DFT results

PBEsol gives orthorhombic Sr2BiTaO6 [Amm2, No. 38] ((010)-plane biaxial strain: -2%) a calculated E_gap of 1.34 eV.
PBE0@PBE gives HfZrSi2O8 [I-4m2] (-0.8% biaxial strain in the (001) plane) a calculated E_gap of 7.62 eV.
PW91 predicts that tetragonal SrCaTi2O6 [P4mm, No. 99] ((001)-plane biaxial strain: +2.4%) has a calculated E_gap of 1.79 eV.
HSE06 predicts that monoclinic Cu2InGaO4 [P2/m, No. 10] has a calculated E_gap of 1.98 eV.
GW (G₀W₀@PBEsol) gives trigonal ordered Ga0.25Al0.75N [P3m1, No. 156] (biaxially strained by -1.5% in the (0001) plane, cell otherwise fixed) a calculated E_gap of 5.01 eV. Experimentally, Ga0.25Al0.75N (alloy, P63mc) has a band gap of 5.2 eV (film, doped, 295 K, photoluminescence).
PBE0@PBE predicts that Li2HfMoO6 [C2] has a calculated E_gap of 5.21 eV.
PBE0 gives monoclinic ordered InAs0.25P0.75 [Pm, No. 6] a calculated E_gap of 1.65 eV.
PBE0@PBE gives triclinic PdPtSe4O10 [P-1, No. 2] a calculated E_gap of 2.99 eV.
SCAN predicts that tetragonal PbAl2Te4 [I422, No. 97] has a calculated E_gap of 1.07 eV.
GW (G₀W₀@PBE) predicts that Ni2In-type BaH2 has a calculated E_gap of 3.07 eV.
LDA (VWN) predicts that orthorhombic ordered Mg0.5Zn0.5O [Pmma, No. 51] ((100)-plane biaxial strain: -2%) has a calculated E_gap of 1.69 eV. Measurements on Mg0.5Zn0.5O (alloy) find a band gap of 4.5 eV (film).
HSE06@PBE predicts that trigonal ordered Al0.25Ga0.75N [P3m1, No. 156] (-1.5% [11-20] uniaxial strain) has a calculated E_gap of 3.62 eV. When Al0.25Ga0.75N (alloy) is measured, the optical gap is 4.2 eV (film, nanostructure, 10 K, approximate absorption edge, waveguide layer in GaN quantum dot heterostructure, photoluminescence excitation).
RPBE gives MnFe2CoNi8 [Pmm2] a calculated E_gap of 0.00 eV.
r²SCAN predicts that alpha-NiS [P63/mmc] (-1.2% biaxial strain in the (0001) plane) has a calculated E_gap of 0.00 eV. Experiment gives unstrained NiS (hexagonal NiAs-type, low-temperature phase, P63/mmc) a band gap of 0.15 eV (single crystal, optical reflectivity).
HSE06@PBE predicts that hexagonal PbSi4C7 [P-6, No. 174] has a calculated E_gap of 0.75 eV.
HSE06@PBE gives trigonal InGa4AlN6 [P3m1, No. 156] a calculated E_gap of 2.00 eV.
GFN1-xTB (tight binding) gives trigonal NbPt2Se6 [P-3m1, No. 164] ([1-100], [0001] shear strain component = +5.4%) a calculated E_gap of 0.00 eV.
LAK gives trigonal Ta2Nb4C3 [P-3m1, No. 164] (+0.75% [1-100] uniaxial strain) a calculated E_gap of 0.00 eV.
PBEsol gives orthorhombic Ti2N2O [Cmc2_1, No. 36] a calculated E_gap of 2.12 eV.
PBE gives trigonal Rb2PtC2 [P-3m1, No. 164] (constrained to the K2PtC2 lattice) a calculated E_gap of 1.22 eV.
GW (G₀W₀@PBE) gives cubic Li6NBr3 [Fm-3m, No. 225] (P = 8 GPa) a calculated E_gap of 3.89 eV.
r2SCAN+SOC gives cubic LiZnAuSn [F-43m, No. 216] (P = 1.5 GPa) a calculated E_gap of 0.00 eV.
PBEsol gives monoclinic ordered Zr0.5Ti0.5O2 [Pc, No. 7] ((010)-plane biaxial strain: -3.6%) a calculated E_gap of 2.73 eV. In the lab, unstrained Zr0.5Ti0.5O2 (alloy, Pbcn) shows a band gap of 3.65 eV (diffuse reflectance at room temperature).
r²SCAN gives tetragonal BiPS4 [I-4, No. 82] (constrained to the InPS4 lattice) a calculated E_gap of 0.99 eV.
LDA predicts that LaCuGa3 [I-4m2] has a calculated E_gap of 0.00 eV. As measured, LaCuGa3 (I4mm) has a band gap of 0 eV (a metal, no gap).
HSE06+D3(BJ) gives trigonal Cs4RuPtF12 [P-3m1, No. 164] a calculated E_gap of 0.00 eV.
HSE06@PBE gives PbCdSSe [P3m1] (+0.5% uniaxial strain along [11-20]) a calculated E_gap of 1.04 eV.
PBE gives rhombohedral ordered InP0.6As0.4 [R3m, No. 160] ((0001)-plane biaxial strain: -2.4%) a calculated E_gap of 0.34 eV. Measurements on InP0.6As0.4 (alloy, F-43m) find a band gap of 0.93 eV (film, 4 K, photoluminescence).
PBE predicts that CrB-type HfPt has a calculated E_gap of 0.00 eV.
HSE06@PBE gives trigonal GeBi4Te7 [P-3m1, No. 164] (P = 4 GPa) (remark: doubtful: the step to a band edge, which was taken from another method's bands, may not hold here) a calculated E_gap of 0.54 eV. In experiments on GeBi4Te7 (P-3m1) at ambient pressure, the band gap is 0.21 eV (powder, temperature dependence of resistivity in the intrinsic region).
HSE06@PBE predicts that trigonal Cd3HgZn2Se6 [P3m1, No. 156] ((0001)-plane biaxial strain: +0.75%) has a calculated E_gap of 0.93 eV.
HSE06 gives tetragonal BaZrO3 [P4mm, No. 99] (constrained to the PbZrO3 lattice) a calculated E_gap of 4.67 eV. Experimentally, unstrained BaZrO3 (perovskite, Pm-3m) has a band gap of 5.0 eV (powder, optical spectroscopy).